gallium aluminum arsenide (Ga2Al3As5) [Imm2, No. 44] was studied in DFT (LDA), where its E_form equals -0.40 eV per atom. Within vdW-DF, RbPtO6I [P312, No. 149] (+1.6% isotropic strain within the (11-20) plane) is found to have a cell volume per atom of 18.5 Å^3/atom. LiZrNO [Pmmn, No. 59] was studied in SevenNet-l3i5+D3(BJ) (machine-learned potential), where its E_form equals -2.16 eV per atom. intermetallic WMo5 [Cmmm, No. 65] was studied in DFT-PBEsol, where its cell volume per atom equals 15.4 Å^3/atom. Within DFT-PBEsol, TiAl3 [P4/mmm] is found to have a cell volume per atom of 16.1 Å^3/atom. Within DFT-PBEsol, TiNi2Cu [I-4m2] is found to have an in-plane ρ0 × λ (⊥ c) of 12.06 10⁻¹⁶ Ω m², a Poisson's ratio (Voigt–Reuss–Hill average) of 0.310, a polycrystalline P-wave velocity of 6.175 km s⁻¹, a polycrystalline transverse sound velocity of 3.240 km s⁻¹ and an elastic-constant Debye temperature TD of 476.5 K. AgCd2GaSe4 [I-42m] was studied in rSCAN, where its calculated band gap equals 0.84 eV. Experimentally, AgCd2GaSe4 (Pmn21) has a band gap of 1.7 eV (293 K, optical absorption edge). Within DFT-HSE06, VCo3Al2 [P4/mmm] (-1.2% uniaxial strain along [001]) is found to have a magnetic moment per atom of 0.46 μ_B/atom. Within SCAN, barium calcium antimonide (BaCa2Sb2) [P-3m1, No. 164] is found to have a hole conductivity effective mass (directional harmonic mean) of 0.562 m_0. MnAlGe (manganese aluminum germanide) [I4mm, No. 107] was studied in LDA (VWN), where its calculated band gap equals 0.28 eV. Experiment gives MnAlGe (P4/nmm) a band gap of 0 eV (metallic, no gap). magnesium zinc nitride (Mg2ZnN2) [C2/m, No. 12] was studied in PET-OMat-S (machine-learned potential), where its E_form equals -0.51 eV per atom. Within DFT-r2SCAN, intermetallic BaCaZnSn [F-43m, No. 216] is found to have a ρ of 4.720 g cm⁻³, a mean nearest-neighbor separation of 3.457 Å, a cell length a of 7.983 Å and an average Sn-site bond length (8 nearest neighbors) of 3.457 Å. Within DFT-r2SCAN, intermetallic Mo4W5 [P-3m1, No. 164] (keeping the Ta4W5 lattice) is found to have a near-Fermi-level density of states (DOS, window half-width ≈ 0.2 eV) of 0.498 states/eV per atom. cesium magnesium gold sulfide (CsMgAuS2) [Cmme, No. 67] was studied in DFT-r2SCAN, where its ⟨ε∞⟩ equals 4.348 and its directionally averaged long-wavelength refractive index equals 2.085. Within TM, AsP [P-3m1, No. 164] is found to have a near-Fermi-level density of states (DOS, window half-width ≈ 0.2 eV) of 0.131 states/eV per atom. scandium platinum silicide (ScPt5Si) [P4/mmm, No. 123] was studied in PET-MAD-S 1.6 (machine-learned potential), where its E_form equals -0.98 eV per atom. YTiGe [P4/nmm] (on the lattice of YZrGe) was studied in DFT-r2SCAN, where its softest optical mode frequency at q = 0 (negative if unstable) equals 102.0 cm⁻¹. BaAlF6 [Fm-3m] was studied in DFT (LDA), where its near-Fermi-level density of states (DOS, window half-width ≈ 0.2 eV) equals 1.765 states/eV per atom, its Hill shear modulus equals 15.18 GPa, its E_Hill equals 41.55 GPa, its C11 equals 127.8 GPa, its C12 equals 14.87 GPa and its C44 equals 3.54 GPa. Within DFT-HSE06, Zn2Cu [P4/nmm] is found to have a softest optical mode frequency at q = 0 (negative if unstable) of 77.17 cm⁻¹. Within PBEsol+DMFT, intermetallic MgLaNi2Bi2 [P-3m1, No. 164] is found to have a highest long-lived on-site d-electron moment in the paramagnetic (PM) phase of 0.067 μB, a highest instantaneous on-site magnetic moment of the d electrons of 0.898 μB and a quasiparticle mass enhancement 1/Z of 1.221. Within BEEF-vdW, VNO5 [P4/nmm, No. 129] is found to have a softest optical mode frequency at q = 0 (negative if unstable) of -128.5 cm⁻¹. Sr3V2O8 (strontium orthovanadate) [R-3m, No. 166] (-3% isotropic strain within the (10-10) plane) was studied in DFT-r2SCAN (remark: without LO-TO splitting), where its highest optical phonon frequency at Γ equals 936 cm⁻¹. Within DFT-r2SCAN, Sr2MnO3 [Immm] is found to have a near-Fermi-level density of states (DOS, window half-width ≈ 0.2 eV) of 0.105 states/eV per atom, a spin polarisation in the vicinity of the Fermi level of 5.21 % and a largest single-site spin moment (m_max) of 3.218 μB. Within PET-OMat-S+D3(BJ) (machine-learned potential), Sr2H4SeS3 [Cm, No. 8] (uniaxially strained by -1% along [001]) (remark: without LO-TO splitting) is found to have a highest optical phonon frequency at Γ of 2612 cm⁻¹.